Simulation summary

At the PET-OMat-S (machine-learned potential) level, Hf₂Zr₂NbC₃N₂ in #44 (biaxially strained by -1.5% in the (100) plane) shows an average volume per atom of 12 Å3/atom. According to r2SCAN+SOC, diindium trioxide (In₂O₃) in #160 has an average volume per atom of 13 Å3/atom. When In2O3 (R-3c) is measured, the volume is 12.61 Å³/atom (diffraction). According to PET-MAD-S 1.6 (machine-learned potential), SrTaNb₂C₆ in #8 (biaxially strained by -2.4% in the (010) plane) has an average volume per atom of 12 Å3/atom. According to PET-OMAD-S+D3(BJ) (machine-learned potential), barium boride (BaB₆) in #221 has an average volume per atom of 11 Å3/atom. As measured, it has a volume of 11.11 Å³/atom (diffraction). According to DFT-PBEsol, ordered W₀.₆Mo₀.₄Si₂ in #12 (+2% strain applied along the [010] axis) has an average volume per atom of 14 Å3/atom. At the DFT-r2SCAN level, nickel monosilicide (NiSi) in #59 shows an average volume per atom of 11 Å3/atom. Measurements on NiSi (Pnma) find a volume of 12.10 Å³/atom (diffraction). At the DFT (LDA) level, selenium(II) iodide (SeI₂) in #136 shows an average volume per atom of 38 Å3/atom. According to DFT-PBEsol, In3GaO6 in R3 (-0.8% biaxial strain in the (0001) plane) has an average volume per atom of 12 Å3/atom. According to PET-OMat-S (machine-learned potential), CoNi₃Ge₄ in #6 has an average volume per atom of 14 Å3/atom. At the PBE+D3(BJ) level, LuAgPF in #160 (external pressure of 4 GPa) shows an average volume per atom of 16 Å3/atom. At the CHGNet 0.3.0 (machine-learned potential) level, Na₂CoNiO₄ in #164 (biaxially strained by -1.6% in the (0001) plane) shows an average volume per atom of 10 Å3/atom. According to TPSS, InGaNAs in #156 has an average volume per atom of 19 Å3/atom. At the PET-OMAD-S (machine-learned potential) level, InBP2 in R3m (+1.2% biaxial strain in the (0001) plane) shows an average volume per atom of 18 Å3/atom. According to DFT-PBEsol, IrCu₂ in #139 (biaxially strained by -1% in the (110) plane) has an average volume per atom of 12 Å3/atom. According to PET-OMat-S (machine-learned potential), ZrTa₂C₃ in #63 has an average volume per atom of 12 Å3/atom. According to r2SCAN+D3(BJ), H2O in Cmc21 has an average volume per atom of 9 Å3/atom. Measurements on it find a volume of 10.72 Å³/atom (diffraction). According to DFT-PBEsol, ordered In₀.₂₅Ga₀.₅Al₀.₂₅Sb in #8 (external pressure of 4.5 GPa) has an average volume per atom of 28 Å3/atom. According to PET-OMAD-S (machine-learned potential), wurtzite magnesium telluride (+3% strain applied along the [11̄00] axis) has an average volume per atom of 34 Å3/atom. In the lab, unstrained MgTe (P63mc) shows a volume of 33.00 Å³/atom (diffraction). At the rVV10 level, ordered PbGeSe₁.₅Te₁.₅ in #8 (biaxially strained by +1.5% in the (001) plane) shows an average volume per atom of 30 Å3/atom. According to DFT-r2SCAN, NaCl-type caesium chloride has an average volume per atom of 43 Å3/atom. When it is measured, the volume is 43.24 Å³/atom (diffraction). At the MACE-MPA-0 (machine-learned potential) level, K₃W₄O₁₂ in #229 shows an average volume per atom of 13 Å3/atom. According to PET-OMat-S (machine-learned potential), Cs₂AuScCl₆ in #164 has an average volume per atom of 32 Å3/atom. At the PET-OMAD-S (machine-learned potential) level, defect chalcopyrite zinc indium selenide (biaxially strained by +2% in the (001) plane) shows an average volume per atom of 27 Å3/atom. In experiments on unstrained ZnIn2Se4 (I-4), the volume is 26.60 Å³/atom (diffraction). According to DFT-PBE, ordered In₀.₅Al₀.₅P₀.₅Sb₀.₅ in #160 (biaxially strained by -2% in the (0001) plane) has an average volume per atom of 27 Å3/atom. According to DFT-PBE, LaNiZn in P-62m has an average volume per atom of 20 Å3/atom. According to DFT-PBEsol, GdFe₄Al₈ in #139 (biaxially strained by -1.6% in the (001) plane) has an average volume per atom of 14 Å3/atom. At the DFT-PBEsol level, NaGaH4 in P42/nmc shows an average volume per atom of 12 Å3/atom. Experiment gives NaGaH4 (Cmcm) a volume of 13.32 Å³/atom (diffraction). At the PET-MAD-S 1.6 (machine-learned potential) level, LuNaSSe in #109 (+1% strain applied along the [110] axis) shows an average volume per atom of 23 Å3/atom. According to DFT-PBEsol, Co2Pd in Immm (+1.5% biaxial strain in the (001) plane) has an average volume per atom of 12 Å3/atom. According to PET-OMat-S (machine-learned potential), copper zinc tin sulphide (Cu₂ZnSnS₄) in #82 has an average volume per atom of 20 Å3/atom. Experiment gives Cu2ZnSnS4 (I-4) a volume of 20.02 Å³/atom (293 K, diffraction). At the PBEsol+D3(BJ) level, elemental antimony (Sb) in #221 (Pm-3m starting model) shows an average volume per atom of 27 Å3/atom. Experiment gives it a volume of 31.55 Å³/atom (diffraction). According to MACE-MPA-0 (machine-learned potential), ordered Sn₀.₆₂₅Ge₀.₃₇₅ in #8 (Cm ordering, 75% unlike pairs) has an average volume per atom of 30 Å3/atom.